With LDA (VWN), we obtain for layered LiNbO₂ a calculated bandgap energy of 1.6 eV.
Calculations on MgHgSe₂ (magnesium mercury selenide) (space group No. 160) with HSE06@PBE yield a calculated bandgap energy of 1.0 eV.
With PBEsol, we obtain for orthorhombic perovskite BaTiO₃ a calculated bandgap energy of 2.1 eV. In the lab, BaTiO3 (tetragonal, P4mm) shows a band gap of 3.2 eV.
Calculations on orthorhombic SiS₂ with LDA yield a calculated bandgap energy of 2.4 eV.
Calculations on Ge₃Si₁₁ (space group No. 44) (+1.5% uniaxial deformation along [100]) with r²SCAN yield a calculated bandgap energy of 0.5 eV.
With PBE0@PBE, we obtain for Sn3Zn5Se7Te (space group Pm) a calculated bandgap energy of 2.5 eV.
Calculations on Ga₂TeSe (space group No. 186) with r²SCAN+D3(BJ) yield a calculated bandgap energy of 0.9 eV. In the lab, GaTe0.5Se0.5 (alloy, monoclinic, C2/m) shows a band gap of 1.8 eV (nanostructure, photoluminescence).
Calculations on Sb₂S₃ (space group No. 166) (biaxial ε_∥ = -1.2%, (0001) plane) with PBE+D3(BJ) yield a calculated bandgap energy of 0.3 eV. In experiments on unstrained Sb2S3 (antimonite, Pnma), the band gap is 1.7 eV.
With PBEsol, we obtain for CrTaC₂ (chromium tantalum carbide) (space group No. 166) (magnetic moments reversed on every other (101̄1) plane) a calculated bandgap energy of 0.0 eV.
With PBE, we obtain for intermetallic HfAu₂ (space group No. 139) (2 GPa) a calculated bandgap energy of 0.0 eV.
With HSE06@PBE, we obtain for BPO₄ (space group No. 23) (+3% uniaxial deformation along [100]) a calculated bandgap energy of 7.6 eV.
With HSE06@PBE, we obtain for Sb₂O₃ (space group No. 164) a calculated bandgap energy of 1.2 eV. When Sb2O3 (senarmontite, Fd-3m) is measured, the band gap is 4.2 eV.